Computed values

Crystal & Symmetry & Case & Method & Remark & Volume [Å³/atom] & measured \\
\hline
LaIrSbO6 & P312 & -3% biaxial strain in the (0001) plane & r²SCAN & - & 13.7 & - \\
CrFe4Rh & F-43m & - & r²SCAN & doubtful & 13.0 & - \\
LiSc$_{2}$NbO$_{6}$ & #146 & - & GGA-PBEsol & - & 11.4 & - \\
Ni2PdAl & P4/mmm & - & SevenNet-0 (machine-learned potential) & - & 12.5 & - \\
MnGe & #191 & no spin & r2SCAN+rVV10 & - & 14.0 & - \\
MgMoF$_{6}$ & #163 & +0.8% biaxial strain in the (0001) plane & r²SCAN & - & 12.8 & - \\
NbMoSeTe$_{3}$ & #187 & - & BEEF-vdW & - & 26.3 & - \\
Mn$_{2}$Au$_{5}$ & #12 & spins alternating (010) planes & GGA-PBEsol & - & 16.5 & Mn2Au5 (C2/m): volume = 16.67 Å³/atom (diffraction) \\